Simulation summary

compound; symmetry; system; observed; functional; remark; result
LaYPtPd; Amm2, no. 38; -; -; PET-MAD-S 1.6 (machine-learned potential); -; bulk modulus 72 GPa
GaAlSe₃; Cc, no. 9; -; -; HSE06; -; calculated bandgap 2.3 eV
L12 PtPd₃; Pm3̄m, no. 221; -1% (001) biaxial strain; -; r2SCAN; -; volume 15 Å^3/atom
In5NP2As2; R3m; -0.8% biaxial strain in the (0001) plane; -; HSE06; -; volume 24 Å^3/atom
In₂Al₄P₅Sb; P3m1, no. 156; -; -; PBEsol+D3(BJ); -; electron effective mass 0.36 mₑ
zinc-blende CdTe; -; [001]–[110] shear strain: +1.5%; unstrained CdTe (F-43m): highest zone-centre phonon 141 cm⁻¹ (Raman scattering); PET-OMat-S (machine-learned potential); without LO-TO splitting; highest Γ-point phonon frequency 130 cm^-1
In₃GaP₃As; Amm2, no. 38; -; -; PBEsol; -; calculated bandgap 0.4 eV
CaMgIn₂I₆; Pm, no. 6; -; -; rVV10; without LO-TO splitting; highest Γ-point phonon frequency 203 cm^-1
Mo₄Se₅STe₂; P1, no. 1; -; -; rVV10; without LO-TO splitting; highest Γ-point phonon frequency 356 cm^-1
CaN6; Fddd; -; -; SG4; -; volume 13 Å^3/atom
GeSi₄C₅; P3m1, no. 156; -; -; GFN1-xTB (tight binding); -; harmonic mean of the directional hole effective masses 0.881 mₑ
Cr4In; I4/m; -; -; MACE-MPA-0 (machine-learned potential); -; heat of formation 0.3 eV per atom
FeCo₄Zn₃; P4/mmm, no. 123; -; -; PBEsol; -; net magnetic moment μ 0.8 μB/atom
TaCo2B4; Immm; -; -; HSE06; -; heat of formation -0.4 eV per atom
Sb₂O₂Se; I4/mmm, no. 139; -; -; HSE06; -; "calculated minimum vertical band gap 1.578 eV; harmonic mean of the directional hole effective masses 0.427 mₑ"
Sc₃Co₆AlIn₂; C2/m, no. 12; -; -; HSE06; -; D(E) averaged from about 0.4 eV below to about 0.4 eV above EF 0.204 states/eV per atom